First-principles data

crystal; symmetry; case; method; calculated band gap [eV]; expt.
SnGeS2; -; two-dimensional structure; hybrid DFT (HSE06); 2.32; -
SnGe2Te3; Cm; -; DFT (PBEsol); 0.22; -
cubic GaN; -; -; GLLB-SC; 3.00; band gap = 3.3 eV (zincblende, 0 K)
MoNbS4; -; two-dimensional structure; DFT (PBE); 0.00; -
YCI; C2/m; sheet, 1 layer; PBE+D3(BJ); 0.00; bulk YCI (C2/m): band gap = 0 eV (a metal, no gap)
Cd3SSe2; I-4m2; -; HSE06@PBE; 1.49; -
ThCoGa4; Cmcm; (110) surface, 11.9 Å film; DFT (PBEsol); 0.00; bulk ThCoGa4 (Cmcm): band gap = 0 eV (metallic, no gap)
In2SeS; P-3m1; two-dimensional structure, layer count 2; PBE+D3(BJ); 1.18; -
Ga4AlP5(100); Imm2; film thickness 7.8 Å; HSE06@PBE; 2.01; -
SnGeSi4(010); Imm2; 18.0 Å thick hydrogen-passivated film; HSE06@PBE; 0.93; -
CuPt-ordered In2PAs; R3m; (11-20) surface, 6.3 Å film; hybrid DFT (HSE06); 1.04; -
Bi2OS2; P4/nmm; two-dimensional structure, 1L; HSEsol; 1.23; bulk Bi2OS2 (tetragonal layered, CeOBiS2 type, P4/nmm): band gap = 0.99 eV (powder, diffuse reflectance)